1. NaAg3Br4 [Pm-3m]: r2SCAN+rVV10 mean atomic volume 23.9 Å³/atom
2. Ba3Cu2Te [P3m1]: r²SCAN mean atomic volume 39.1 Å³/atom
3. gallium(III) arsenate [I-4]: PBEsol mean atomic volume 16.3 Å³/atom [expt.: GaAsO4 (P3121): volume 13.61 Å³/atom (173 K, diffraction)]
4. Hg3WF6 [P-31m]: rev-vdW-DF2 mean atomic volume 20.8 Å³/atom
5. TbSc4S5 [R-3m]: r²SCAN mean atomic volume 18.5 Å³/atom
6. Ta2O5 [I41/amd]: r²SCAN mean atomic volume 13.8 Å³/atom [expt.: Ta2O5 (Pmmm): volume 12.73 Å³/atom (diffraction)]
7. orthorhombic beryllium silicon nitride: r²SCAN mean atomic volume 8.3 Å³/atom [expt.: volume 8.36 Å³/atom (diffraction)]
8. BaSrHf2O6 [Imm2]: r²SCAN mean atomic volume 14.2 Å³/atom
9. CaAl2S4 [I-4]: r²SCAN mean atomic volume 23.1 Å³/atom
10. ZrRhSb [F-43m]: r²SCAN mean atomic volume 20.8 Å³/atom
11. MgCuAl [Imma]: r²SCAN mean atomic volume 15.6 Å³/atom
12. K2TlF3 [I4/mmm]: r2SCAN+rVV10 mean atomic volume 19.4 Å³/atom
13. BaGeSe3 [P21], no spin: r2SCAN+rVV10 mean atomic volume 29.6 Å³/atom
14. CaThBe2Si2 [Pmma], no spin: r²SCAN mean atomic volume 19.0 Å³/atom
15. BaPd3Al2 [P6/mmm]: r²SCAN mean atomic volume 19.3 Å³/atom
16. MgBeF4 [Cmcm]: r²SCAN mean atomic volume 11.2 Å³/atom
17. SnSe [Pmn21]: r²SCAN mean atomic volume 29.1 Å³/atom [expt.: SnSe (Fm-3m): volume 27.27 Å³/atom (diffraction)]
18. Ba2NiPdH6 [I4/mmm], no spin: r²SCAN mean atomic volume 12.8 Å³/atom
19. ThIrAu [I4/mmm]: r²SCAN mean atomic volume 21.4 Å³/atom
20. AuScCl4 [C2/c]: r2SCAN+rVV10 mean atomic volume 26.4 Å³/atom
21. PbW2O7 [Fmm2]: r²SCAN mean atomic volume 13.0 Å³/atom
22. Zn4Te5 [C2]: r2SCAN+rVV10 mean atomic volume 29.1 Å³/atom
23. ZrBe2Ge2 [P-3m1]: r²SCAN mean atomic volume 15.7 Å³/atom
24. barium imide [I4mm]: r2SCAN+rVV10 mean atomic volume 17.1 Å³/atom